First-principles data

Measurements on RuGa (Pm-3m) find a = 3.01 Å (diffraction). Calculations on B2 RuGa with DFT-PBEsol yield a crystal density of 10.60 g/cm^3, an average nearest-neighbour interatomic distance of 2.590 Å, an a-axis lattice constant of 2.991 Å and a Ga-site bond length averaged over the 8 nearest neighbours of 2.590 Å.
With SevenNet-l3i5 (machine-learned potential), we obtain for TiNbN₂ (P6̄m2) a formation energy from the elements of -1.36 eV per atom.
Experimentally, unstrained CuBr (F-43m) has a volume of 23.03 Å³/atom (diffraction). Calculations on gamma-copper(I) bromide (F4̄3m) (+2% (111) biaxial strain) with DFT-PBE yield a cell volume per atom of 23.9 Å3/atom.
Measurements on unstrained Ti3Al (P63/mmc) find a band gap of 0 eV (metallic, no gap). Calculations on Ti₃Al (trititanium aluminide) (P6₃/mmc) (-1.5% (0001) biaxial strain) with DFT-PBEsol yield a calculated E_gap of 0.00 eV.